Within DFT-r2SCAN, NaCaDyZn3O6 (P2_12_12_1) (remark: 4f moments left out) is found to have a magnetization M of 0.00 μB per atom.
Within DFT-HSE06, Co4Al2O9 (P-3c1) is found to have a calculated electronic band gap of 3.84 eV.
Within r2SCAN with independent particles and HSE06's gap, at long wavelengths, GdAu3O6 (I4_1/a) (gap: HSE06, wavelength: 1064, thickness: 500) is found to have a static refractive index in the independent-particle approximation of 2.42 and a static birefringence Δn (IPA) of 0.194.
Within DFT-r2SCAN, a (121) slab of ThSn2O6 (Pca2_1) is found to have a surface energy γ of 1.42 J m-2.
Within DFT-r2SCAN, Hf2FeCo (Fm-3m) is found to have a ΔE_f of -0.28 eV/atom.
Within r2SCAN+U, Cs2CdCoO4 (I-4) is found to have a calculated E_g^dir of 1.71 eV and a calculated fundamental gap including spin–orbit effects of 1.70 eV.
Chevrel-phase UMo6S8 was studied in DFT-HSE06, where its cell volume per atom equals 17.8 A^3/atom.
Within DFT-HSE06, Be(OH)2 (P2_12_12_1) is found to have a calculated E_g^dir of 7.23 eV.
Within DFT-r2SCAN, PbTaS3 (Pnma) is found to have a density of 7.27 g/cm³, a formation energy ΔE_cp relative to the most competing phases of 70 meV per atom, a cohesion energy of 4.84 eV/atom and a total DOS at the Fermi energy of 0.40 per eV per atom. In experiments on PbTaS3 (orthorhombic), the density is 7.32 g/cm³.
Within r2SCAN+rVV10, LiBaN (Pnma) is found to have a Debye average elastic wave velocity (v_m) of 1.54 km s⁻¹, a maximum sound velocity over all directions of 4.54 km s⁻¹, a minimum acoustic velocity v_min over all propagation directions of 0.93 km s⁻¹, an acoustic impedance Z (polycrystal) of 17.0 MRayl and a minimum lattice thermal conductivity at room temperature (Cahill model) of 0.50 W m⁻¹ K⁻¹.
Within DFT-r2SCAN, enstatite (MgSiO3) is found to have a phonon mean free path at 50% cumulative lattice thermal conductivity at 600 K (BTE, r2SCAN) of 10.7 nm and a τ_4ph⁻¹/τ_tot⁻¹ for heat-carrying modes (r2SCAN-BTE, T = 600 K) of 14.0 %.
Sc2WO6 (P4_2/mnm) was studied in DFT-r2SCAN, where its largest eigenvalue of κ_lat (r2SCAN, phonon BTE, T = 300 K) equals 10.43 W m⁻¹ K⁻¹ and its κ_lat/α_linear (r2SCAN, 300 K) equals 2.11 MW/m.
RbCuGeS3 (P4cc) (temperature: 300) was studied in Boltzmann equation in r2SCAN, where its mean fractional phonon linewidth ⟨Γ/ω⟩ at room temperature from r²SCAN equals 3.3 % and its relative coherence contribution to the lattice thermal conductivity at room temperature (r2SCAN) equals 37 %.
Within Meep, on r2SCAN, La6BiO12 (R-3) is found to have a wire-grid polarizer extinction ratio at 248 nm of 1.4 dB and a wire-grid polarizer transmittance at 248 nm of 95 %.
Within DFT-r2SCAN, ThSi2-type BaGe2 (I4_1/amd) is found to have a ΔE_f of -0.58 eV/atom.
Within a calculation of the electrons' pair interaction (RPA screening on LDA's bands), Zr6TiN6H2 (R-3m) is found to have a Coulomb parameter μ of 0.21.
A (100) slab of VB3 (C2/m) was studied in DFT-r2SCAN, where its vacuum work function equals 5.41 eV.
Within r2SCAN+rVV10, a (100) slab of LaInSe2 (Fd-3m) is found to have an ionisation energy of 4.06 eV.
Within DFT-PBEsol, TiMo2C2 (P-3m1) is found to have a B_0 of 288 GPa.
Within DFT-HSE06, rhombohedral In2O3 is found to have a calculated electronic band gap of 2.74 eV. Experimentally, it has an optical gap of 3.08 eV (rhombohedral (corundum-type), from the matched diffraction card and hexagonal indexing, powder, UV-visible absorption).
ThSc3Ru4 (R-3m) was studied in DFT-r2SCAN, where its modulus of rigidity (G) equals 65 GPa and its Young's modulus equals 171 GPa.
Within strained cells' stresses (r2SCAN), ordered AuIn0.5Al0.5Te2 (I222) (temperature: 600, bands: hse06, carriers: holes, doping: 19) is found to have a P-wave modulus M as provided to AMSET of 29 GPa.
Ga2GeAs2 (R3m) was studied in DFT-r2SCAN, where its magnetization M equals 0.00 μB per atom.
TlAlSiO4 (Pnma) was studied in DFT-r2SCAN, where its r2SCAN high-frequency relative permittivity equals 3.13.
Ga2Al3SeI9 (P1) was studied in Meep, on r2SCAN with the gap of HSE06, where its wire-grid polarizer extinction ratio at 193 nm equals 41.7 dB and its wire-grid polarizer transmittance at 193 nm equals 27 %.
Within DFT-r2SCAN, a (13-2) slab of Sc2W4Si3C3 (C2/m) is found to have a surface energy γ of 1.57 J m-2.
Within revTPSS, Y2Os3In (R-3m) is found to have a cell volume per atom of 18.8 A^3/atom.
Within Boltzmann equation in r2SCAN, MnGeO4 (P2_1/c) (temperature: 300, grain: 20) (remark: without scattering by spins) is found to have an average κ_L at room temperature (BTE, r2SCAN) of 37.07 W m⁻¹ K⁻¹, a smallest principal value of the lattice thermal conductivity tensor at room temperature from the Boltzmann transport equation with r²SCAN of 31.83 W m⁻¹ K⁻¹, a ratio of maximum to minimum directional lattice thermal conductivity at room temperature from the Boltzmann transport equation with the r2SCAN functional of 1.48 and a direction-averaged κ_L (r2SCAN, 300 K, 20 nm grains) of 10.6 W m⁻¹ K⁻¹.
Within DFT-r2SCAN, the (100) surface of AgInS2 (Fd-3m) is found to have an ionisation energy of 5.30 eV.
HBO (Pmmn) was studied in HSE06+D3, where its calculated electronic band gap equals 7.04 eV.
Within DFT-r2SCAN, Y4GaSe3 (Cmcm) is found to have a cell volume per atom of 23.9 A^3/atom.
CsLa(SeO3)I2 (P2_1/m) was studied in DFT-HSE06, where its cell volume per atom equals 33.0 A^3/atom.